Computed values

When monoclinic TlGaCl6 (C2, No. 5) is calculated with rev-vdW-DF2, the formation energy is -1.00 eV per atom.
We ran PBEsol on orthorhombic Sc4Sb3Se (Cmmm, No. 65) (+1% (001) biaxial strain) and found that its calculated band gap is 0.00 eV.
When C6H8Al2O4 (P-1) is calculated with HSE06+D3(BJ), the calculated smallest direct gap is 4.403 eV.
When tetragonal CrNi2Rh (P4/mmm, No. 123) is calculated with r²SCAN (remark: doubtful), the lattice constant a is 3.618 Å, the lattice constant c is 3.663 Å, the density is 9.433 g/cm³ and the mean distance to the nearest neighbour is 2.558 Å.
We ran PBEsol on monoclinic Mn3Ag5 (P2/m, No. 10) and found that its transverse speed of sound in a polycrystal is 1.970 km/s and its elastic Debye temperature is 263.1 K.
We ran optB88-vdW on HfZrTaSe6 (R3) and found that its calculated band gap is 0.00 eV.
When Ga3AlN3P (R3m) is calculated with r²SCAN, the calculated band gap is 0.45 eV.
When In5Ga2AlN8 (P3m1) is calculated with MS1, the calculated band gap is 0.37 eV.
We ran HSE06+D3(BJ) on trigonal InSiTe3 (P-31m, No. 162) (strained +4.5% in shear between [11-20] and [1-100]) and found that its onset of strong absorption (10 per μm) is 1.834 eV, its reflectance at 589 nm is 37.22 %, its refractive index at 589 nm is 3.904, its extinction coefficient at 589 nm is 0.907, its refractive index at 193 nm is 1.693 and its extinction coefficient at 193 nm is 2.563.
When trigonal GeSi5 (P-3m1, No. 164) ([0001] axis strained uniaxially by +1%) is calculated with GLLB-SC, the mean electron effective mass is 0.27 electron masses.
We ran LDA on trigonal B4NP2Sb (P3m1, No. 156) and found that its density of states within about 0.2 eV of the Fermi level is 0.121 states/eV per atom.
When tetragonal Y2CoIn8 (P4/mmm, No. 123) is calculated with r²SCAN, the density of states within about 0.4 eV of the Fermi level is 0.402 states/eV per atom, the shear modulus (Hill average) is 34.26 GPa, the Young's modulus (Hill average) is 88.08 GPa, the elastic constant C11 is 122.6 GPa, the elastic constant C12 is 40.99 GPa and the elastic constant C13 is 43.11 GPa.
When CdHg2SSe2 (Imm2) is calculated with r²SCAN, the density is 6.902 g/cm³, the mean distance to the nearest neighbour is 2.600 Å, the lattice constant a is 4.307 Å, the lattice constant b is 12.92 Å, the lattice constant c is 6.084 Å and the mean distance from the Hg site to its 4 nearest neighbours is 2.650 Å.
When tetragonal FeNi9Zn2 (P4/mmm, No. 123) (-3% (001) biaxial strain) is calculated with PBEsol, the density of states within about 0.4 eV of the Fermi level is 1.062 states/eV per atom, the spin polarisation near the Fermi level is -28.84 %, the largest spin moment on one atom is 2.590 μB, the energy relative to the unstrained cell is 16.34 meV/atom and the mean in-plane stress, positive in tension is -8.732 GPa.
We ran BLYP on trigonal K2MoF6 (P-3m1, No. 164) and found that its volume is 16.5 Å³ per atom.
When Pd2CuAl4 (R-3m) is calculated with SevenNet-0 (machine-learned potential), the bulk modulus is 129 GPa.
We ran PBEsol on tetragonal Cs2TlCl5 (I4mm, No. 107) ([110] axis strained uniaxially by -0.75%) and found that its volume is 35.5 Å³ per atom. When unstrained Cs2TlCl5 (Pnma) is measured, the volume is 32.49 Å³/atom (diffraction).
We ran r²SCAN on A15 Ti3Au and found that its calculated band gap is 0.00 eV. Experiment gives it a band gap of 0 eV (A15, a metal, no gap).
We ran PBEsol on tetragonal Ba2In7Sn (P-4m2, No. 115) and found that its volume is 29.6 Å³ per atom.
We ran PET-OMAD-S (machine-learned potential) on monoclinic Cu2HgSnSTe3 (Cm, No. 8) and found that its formation energy is -0.15 eV per atom.
We ran r²SCAN on tetragonal Ni3Co4Ga (P4/mmm, No. 123) and found that its volume is 11.1 Å³ per atom.
We ran r²SCAN on AlB2-type niobium diboride (+1.2% (10-10) biaxial strain) and found that its volume is 9.4 Å³ per atom.
When tetragonal MoAg4 (I4/mmm, No. 139) (using the MoPt4 cell parameters) is calculated with r²SCAN (remark: doubtful), the density of states within about 0.2 eV of the Fermi level is 0.378 states/eV per atom.
We ran MACE-MPA-0 (machine-learned potential) on orthorhombic MgPb3Se2Te2 (Cmmm, No. 65) and found that its lowest optical phonon at the zone centre (negative if imaginary) is -114.2 cm⁻¹.